Simulation summary

Q: What does DFT (PBEsol) give for Rb2Sn2O5 (#123) (ε_[100] = -1.2%, uniaxial)?
A: The volume per atom is 16.5 Å³ per atom.

Q: What does r2SCAN meta-GGA give for yttrium orthoborate (#221)?
A: The volume per atom is 8.3 Å³ per atom.
When YBO3 (Cmcm) is measured, the volume is 10.89 Å³/atom (diffraction).

Task: estimate the PET-OMat-S (machine-learned potential) result for RuPtPdNi (#47).
Answer: volume per atom 13.9 Å³ per atom

Q: What does DFT (PBE) give for Ti5SiN8 (#82) (ε_[100] = +2%, uniaxial)?
A: The volume per atom is 12.3 Å³ per atom.